Simulation summary

## Ag2WO4 (Pnn2, no. 34)
MS2 results
volume: 13.5 Å3/atom

## ilmenite NiTiO3 (R-3)
vdW-DF2 results
volume: 10.8 Å3/atom
measured: volume 10.08 Å³/atom (diffraction)

## Ni2P (P-62m, no. 189)
vdW-DF-cx results
volume: 10.9 Å3/atom
measured: volume 11.17 Å³/atom (diffraction)

## α-MnS (Fm-3m, no. 225)
DFT-r2SCAN results
volume: 17.3 Å3/atom
measured: volume 17.82 Å³/atom (diffraction)

## tetragonal Ni3P
r2SCAN+rVV10 results
volume: 10.5 Å3/atom
measured: volume 10.98 Å³/atom (diffraction)

## B2 ScRh (Pm-3m, no. 221)
HSE06+D3 results
volume: 15.7 Å3/atom
measured: volume 16.45 Å³/atom (diffraction)

## ScSI (Pmmn)
DFT-r2SCAN results
volume: 31.1 Å3/atom

## TmPO4 (I41/amd, no. 141)
HSE06+D3 results
volume: 11.3 Å3/atom
measured: volume 11.62 Å³/atom (diffraction)